Formula, Symmetry, Case, Method, Remark, Result, experimental value
monoclinic SrGe5Te6, "C2/m, no. 12", -, PBEsol, doubtful, hole mass (harmonic mean over directions) 0.109 m_e, -
nickel orthosilicate spinel, -, "under uniaxial strain of -1.5% in the [111] direction, other dimensions fixed", mBJ, -, hole mass (harmonic mean over directions) 1.613 m_e; largest spin moment on one atom 1.777 μB, "unstrained Ni2SiO4 (Pnma): ordered moment 2.03 μB (for Ni, 2 K, neutron powder diffraction)"
orthorhombic LaInO3, Pnma, +1.2% biaxial strain in the (001) plane, PBEsol, -, "hole mass (harmonic mean over directions) 1.112 m_e; energy relative to the unstrained cell 2.456 meV/atom; mean in-plane stress, positive in tension 2.504 GPa", -
triclinic Al2TeSe2, "P1, no. 1", at the lattice parameters of Ga2TeSe2, PBEsol, doubtful, hole mass (harmonic mean over directions) 0.455 m_e, -
orthorhombic SnGe2SiO8, "Cmmm, no. 65", -0.8% uniaxial deformation along [010], LDA, -, hole mass (harmonic mean over directions) 1.359 m_e, -
ilmenite-type zinc metastannate, "R-3, no. 148", -2% uniaxial deformation along [0001], TASK, doubtful, hole mass (harmonic mean over directions) 3.252 m_e, -
tetragonal zirconia (ZrO2), "P42/nmc, no. 137", under +2.25% shear between [001] and [110], HSE06, doubtful, hole mass (harmonic mean over directions) 1.478 m_e, -
monoclinic AcLaTl2Te3Se, "C2/m, no. 12", +0.5% biaxial strain parallel to (001), r2SCAN, -, "hole mass (harmonic mean over directions) 0.320 m_e; energy relative to the unstrained cell 0.291 meV/atom; mean in-plane stress, positive in tension 0.245 GPa", -
tetragonal Re2AlGaSi2, "I-4m2, no. 119", -, TASK, doubtful, hole mass (harmonic mean over directions) 0.255 m_e, -
monoclinic Cs2NiTe2, "C2/m, no. 12", -, PBEsol, -, hole mass (harmonic mean over directions) 1.560 m_e, -
triclinic C9H4Cl3IO, "P-1, no. 2", pressurized to 6 GPa, rVV10, -, hole mass (harmonic mean over directions) 2.050 m_e, -
monoclinic GaAlBAs3, "Cm, no. 8", -, PBEsol, -, hole mass (harmonic mean over directions) 0.172 m_e; shear modulus (Hill average) 54.58 GPa; Young's modulus (Hill average) 135.1 GPa; Poisson's ratio (Hill average) 0.238; Vickers hardness (empirical estimate) 8.242 GPa, -
trigonal Mo2S2SeTe, "P3m1, no. 156", -1% biaxial strain parallel to (0001), r²SCAN+D3(BJ), -, "hole mass (harmonic mean over directions) 1.094 m_e; energy relative to the unstrained cell 3.222 meV/atom; mean in-plane stress, positive in tension -2.450 GPa", -
Kr, P63/mmc, -, rev-vdW-DF2, -, hole mass (harmonic mean over directions) 2.090 m_e, -
hydrogen bromide phase III, "Cmc21, no. 36", -1.2% biaxial strain parallel to (001), rev-vdW-DF2, -, "hole mass (harmonic mean over directions) 1.135 m_e; energy relative to the unstrained cell 0.336 meV/atom; mean in-plane stress, positive in tension -0.137 GPa", -
carbon dioxide-III, "Cmce, no. 64", -, GLLB-SC, -, hole mass (harmonic mean over directions) 4.642 m_e, -
trigonal InAl2P2As, "P3m1, no. 156", at the lattice parameters of GaAl2P2As, r2SCAN, -, hole mass (harmonic mean over directions) 0.323 m_e, -
cubic cesium manganese chloride, -, -, GAM, -, hole mass (harmonic mean over directions) 1.204 m_e; largest spin moment on one atom 4.530 μB, -
monoclinic CdGe2Br6, "C2/m, no. 12", at the lattice parameters of PbGe2Br6, rev-vdW-DF2, -, hole mass (harmonic mean over directions) 1.203 m_e; median energy of the optical transitions 4.864 eV, -
tetragonal AgCd2AlS4, "I-42m, no. 121", -, TASK, -, hole mass (harmonic mean over directions) 1.494 m_e, -
C12H10Cl2HgN2O4, P-1, at 0.5 GPa, r²SCAN+D3(BJ)-ATM, doubtful, hole mass (harmonic mean over directions) 2.052 m_e, -
monoclinic Cu3AgCd2Si2O4Te4, "C2, no. 5", -, r2SCAN, -, hole mass (harmonic mean over directions) 0.900 m_e, -
cubic silicon tetrachloride (SiCl4), "I-43m, no. 217", -, TASK, -, hole mass (harmonic mean over directions) 3.271 m_e; median energy of the optical transitions 12.82 eV, -
orthorhombic MgSn2Se3, "Immm, no. 71", -, r2SCAN, doubtful: the gap is so narrow that the bands may be inverted, hole mass (harmonic mean over directions) 0.184 m_e, -